DFT results

According to N12, Ba2AlVO6 (Fm-3m) (remark: doubtful) has a hole mass (harmonic mean over directions) of 1.310 m_e.
According to DFT (PBEsol), HfAu4Al (Cmmm) has a formation energy of -0.52 eV/atom.
When Hf3N4 (I-43d) is measured, the band gap is 1.8 eV (at an unstated temperature, by x-ray absorption and emission). At the WC level, Hf3N4 (Fd-3m) shows a calculated band gap of 0.80 eV.
According to hybrid DFT (HSE06), ordered YPdCd0.5Hg0.5Ge2 (C222) (remark: doubtful: the cell and its end members may not have kept one structure) has an energy of mixing from YPdCdGe2 and YPdHgGe2 in the I-4m2 structure of 1.696 meV/atom.
At the DFT (PBEsol) level, ZrTiNSe (R3m) shows a density of states within about 0.2 eV of the Fermi level of 0.562 states/eV per atom, a mean Fermi velocity of 4.078 10⁵ m/s, a shear modulus (Hill average) of 106.3 GPa, a Young's modulus (Hill average) of 264.6 GPa, an elastic constant C11 of 293.1 GPa and an elastic constant C12 of 85.89 GPa.
At the GW (G0W0 from HSE06) level, KLi2F3 (I4/mmm) (on the lattice of RbLi2F3) shows a calculated band gap of 11.53 eV.
According to DFT (r2SCAN), ZrWSn2Se8 (C2/m) has a density of 5.926 g/cm³, a mean distance to the nearest neighbour of 2.614 Å, a lattice constant a of 13.25 Å, a lattice constant b of 7.780 Å, a lattice constant c of 7.435 Å and a β of the conventional cell of 123.2 °.
According to DFT (r2SCAN), Pb2HfZrO6 (P1) (remark: without LO-TO splitting) has a highest zone-center phonon frequency of 782 cm-1.